Computed values

BaTeF₈ (space group I4̄) by G₀W₀@r2SCAN (with r2SCAN's spin-orbit coupling added) => calculated lowest direct G₀W₀ quasiparticle gap including SOC 7.66 eV, calculated minimum direct gap minus fundamental gap from G0W0 with spin-orbit coupling 0.00 eV
diamond (carbon) by r2SCAN => total magnetic moment per atom 0.0 Bohr magnetons per atom
BaSiN₂ (space group Cmce) by r2SCAN+rVV10 => cell volume per atom 15 A^3/atom [observed: volume = 15.09 Å³/atom (150 K, diffraction)]
cesium chromium fluoride (CsCr₂F₅) (space group C2/c) by r2SCAN+U => total magnetic moment per atom 0.0 Bohr magnetons per atom
barium gadolinium nickel oxide (Ba₂GdNiO₆) (space group Fm3̄m) by r2SCAN+U => calculated density 6.96 g/cm³, density of states at the Fermi level 0.57 per eV per atom
LiRa₂IO₆ (space group Fm3̄m) by r2SCAN => cell volume per atom 15 A^3/atom
Y3GaC (space group Pm-3m) by r2SCAN => total magnetic moment per atom 0.0 Bohr magnetons per atom
La-Pt-Cu compound LaPtCu (space group Pnma) by r2SCAN => cell volume per atom 21 A^3/atom
Ba₂ClF₃ (space group P4mm) by r2SCAN+rVV10 => calculated band gap 6.1 eV
RbTiI3 (space group P63/mmc) by r2SCAN+rVV10 => cell volume per atom 38 A^3/atom [observed: RbTiI3 (P63cm): volume = 38.58 Å³/atom (diffraction)]
rubidium calcium arsenide (RbCaAs) (space group P4/nmm) by DD-r2SCANH with spin-orbit coupling => difference between the lowest direct and fundamental band gaps (E_dir − Eg) in DD-r2SCANH 0.16 eV
AgBiSe₂ (silver bismuth selenide) (space group P6₃mc) by r2SCAN+rVV10 => formation energy -0.3 eV atom⁻¹ [observed: AgBiSe2 (P-3m1): formation enthalpy = -94.1 kJ/mol, or -0.244 eV/atom (298 K, EMF)]
silver copper sulfide (AgCuS₂) (space group I4̄2d) by r2SCAN+rVV10 => formation energy -0.1 eV atom⁻¹
potassium copper niobium selenide (K₂CuNbSe₄) (space group Fddd) by PBE => cell volume per atom 30 A^3/atom
NiAsSe (space group P2₁3) by r2SCAN => cell volume per atom 17 A^3/atom [observed: volume = 16.66 Å³/atom (diffraction)]
HgTeI₆ (space group P1) by PBE => formation energy -0.2 eV atom⁻¹
RbNi2P (space group Pmmn) by PBE => cell volume per atom 21 A^3/atom
Zn-Ga-Al compound ZnGaAl₆ (space group Fm3̄m) by r2SCAN => formation energy 0.0 eV atom⁻¹
ZnNH (zinc imide) (space group Cc) by r2SCAN => calculated density 4.28 g/cm³
beta-LiSn by r2SCAN => cell volume per atom 21 A^3/atom [observed: LiSn (P2/m): volume = 20.53 Å³/atom (diffraction)]
Na2CoOTe (space group Ima2) by r2SCAN => formation energy -1.0 eV atom⁻¹
copper beryllium iodide (Cu₃Be₂I₇) (space group C2), spin-paired calculation by HSE06+D3 => formation energy -0.4 eV atom⁻¹
strontium iron oxide (Sr₃FeO₅) (space group P1̄) by r2SCAN+U => calculated minimum direct band gap 0.41 eV
LiBe₂P₂N₅ (space group Cmc2₁) by an optimally tuned hybrid => calculated band gap 7.1 eV
sodium chromium bromide (Na₂CrBr₄) (space group C2/m) by r2SCAN+rVV10 => energy difference ΔE = E(AFM) − E(FM) with both states in the same structure -5.9 meV per magnetic atom, Δ(E_AFM − EFM) per +1% volumetric strain 0.17 meV per magnetic atom, local moment size ratio mFM/m_AFM 1.00, (V_↑↑ − V_↑↓)/V_↑↓ 0.08 %
Mn3Pd5 (space group Cmmm) by PBE => formation energy -0.3 eV atom⁻¹
Ba₂Mn₂CuAlP₄ (space group P4̄m2) by r2SCAN => maximum atomic magnetic moment μ_max 3.65 Bohr magnetons, spontaneous magnetization 0.00 T, energetic preference for ferromagnetism over the lowest-lying alternative ordering -523 meV per magnetic atom
alpha-molybdenum trioxide by r2SCAN+U => total magnetic moment per atom 0.0 Bohr magnetons per atom
NH₄I₇ (space group R3m) by r2SCAN => formation energy -0.2 eV atom⁻¹
Tl2Hg3Se3S (space group P-1) by r2SCAN+rVV10 => calculated density 8.69 g/cm³, signed distance to the hull of all other phases (positive above) 1 meV/atom, atomization energy per atom 2.34 eV atom⁻¹
HgBrCl (space group Pnma) by DD-r2SCANH with spin-orbit coupling => calculated band gap 4.4 eV
LuOF (lutetium oxyfluoride) (space group F4̄3m) by HSE06 => calculated band gap 7.2 eV